compound  space group  case  experiment  method  remark  result
monoclinic AsGa2Al3N6  Cm  -  -  GW (G₀W₀@PBE)  doubtful: the cell's symmetry or starting geometry may have kept it from a lower structure  calculated min. direct gap 2.014 eV
In2GaP3  P3m1  -  -  GGA-PBE  -  heat of formation -0.26 eV atom⁻¹
vacancy-ordered double perovskite cesium platinum iodide  -  biaxially strained by -1.2% in the (001) plane  -  SevenNet-l3i5+D3(BJ) (machine-learned potential)  -  ΔE vs. the undeformed cell 0.497 meV/atom; average in-plane stress (σ_xx + σ_yy)/2 (tensile > 0) -0.171 GPa
V4AlTe8  F-43m  -  -  GGA-PBE  -  magnetic moment 0.52 Bohr magnetons per atom
trigonal CdZnO2 (cadmium zinc oxide)  P3m1  -  -  r²SCAN  -  calculated min. direct gap 0.231 eV
rhombohedral TaW4N5 (tantalum tungsten nitride)  R-3m  under 8 GPa pressure  -  GGA-PBEsol  -  unit-cell parameter a 3.180 Å; unit-cell edge length c 33.97 Å; density 16.51 g/cm^3; mean nearest-neighbor separation 2.149 Å; W-site bond length averaged over the 6 nearest neighbours 2.151 Å
trigonal intermetallic FeNi  P3m1  same cell size and shape as RuNi  -  GGA-PBE  -  direction-averaged ρλ 8.442 10⁻¹⁶ Ω m²; basal-plane ρλ 7.012 10⁻¹⁶ Ω m²; (ρλ)_c 14.26 10⁻¹⁶ Ω m²
Rb2PtC2  P-3m1  on the lattice of Cs2PtC2  -  PW91  doubtful  orientationally averaged effective hole mass (harmonic average) 0.470 m_e
tetragonal Ba2ZrTiO6 (barium zirconium titanium oxide)  P4/mmm  uniaxial strain ε = -1.2% along [110]  -  HSE  -  calculated min. direct gap 3.349 eV
rock-salt silver fluoride  Fm-3m  -  volume 14.89 Å³/atom (diffraction)  PET-MAD-S 1.6 (machine-learned potential)  -  V/N 14.9 A^3/atom
tetragonal intermetallic TaNbRu2  I4/mmm  under 7.5 GPa pressure  -  PET-MAD-S 1.6 (machine-learned potential)  doubtful: it relaxed to a cell whose proportions differ from the given one's by over 8%  V/N 15.2 A^3/atom
tetragonal In3SbP2  I-4m2  biaxially strained by -1.5% in the (110) plane, cell otherwise fixed  In3SbP2 (alloy, F-43m): highest zone-centre phonon 295 cm⁻¹ (film, room-temperature Raman scattering)  PET-OMat-S (machine-learned potential)  without LO-TO splitting  ω_max(Γ) 293 1/cm